PtLi2S2 (Cmc2_1, No. 36) was studied in r2SCAN meta-GGA, where its mass density equals 5.489 g/cm^3, its mean NN distance equals 2.435 angstrom, its cell parameter a equals 3.511 angstrom, its unit cell dimension b equals 9.134 angstrom, its c equals 10.30 angstrom and its mean first-shell distance at the Li site equals 2.770 angstrom.
Hg3Se2Cl2 (I213) was studied in HSE06 hybrid DFT, where its mass density equals 6.920 g/cm^3, its mean NN distance equals 2.645 angstrom, its cell parameter a equals 9.273 angstrom and its average distance from the Se site to its 3 nearest neighbors equals 2.526 angstrom. In the lab, it shows a density of 7.65 g/cm³ (cubic, X-ray density) and a = 9.06 Å.
Within GGA-PBEsol, Pt5SiAs (P4/mmm, No. 123) is found to have a mass density of 16.59 g/cm^3, a mean NN distance of 2.600 angstrom, a cell parameter a of 3.894 angstrom, a c of 7.119 angstrom and a mean first-shell distance at the Pt site of 2.712 angstrom.
Au2PdBa (R-3m, No. 166) was studied in r2SCAN meta-GGA, where its mass density equals 10.34 g/cm^3, its mean NN distance equals 2.861 angstrom, its cell parameter a equals 4.672 angstrom, its c equals 16.25 angstrom and its average distance from the Au site to its 10 nearest neighbors equals 3.053 angstrom.
W2STe3 (P-3m1) was studied in r²SCAN+rVV10, where its mass density equals 9.180 g/cm^3, its mean NN distance equals 2.625 angstrom, its cell parameter a equals 3.438 angstrom, its c equals 27.65 angstrom and its average distance from the W site to its 6 nearest neighbors equals 2.647 angstrom.
ZnCd2BeSe4 (R3m, No. 160) was studied in r2SCAN meta-GGA, where its mass density equals 5.262 g/cm^3, its mean NN distance equals 2.445 angstrom, its cell parameter a equals 4.063 angstrom, its c equals 40.73 angstrom and its mean first-shell distance at the Se site equals 2.495 angstrom.
LiHF (C2/m, No. 12) was studied in GGA-PBEsol, where its mass density equals 1.748 g/cm^3, its mean NN distance equals 1.547 angstrom, its cell parameter a equals 3.881 angstrom, its unit cell dimension b equals 3.899 angstrom and its average distance from the Li site to its 5 nearest neighbors equals 1.960 angstrom.
Within r2SCAN meta-GGA, HfTiSb (I4mm, No. 107) is found to have a mass density of 9.643 g/cm^3, a mean NN distance of 2.952 angstrom, a cell parameter a of 3.609 angstrom, a c of 9.207 angstrom and an average distance from the Hf site to its 10 nearest neighbors of 3.007 angstrom.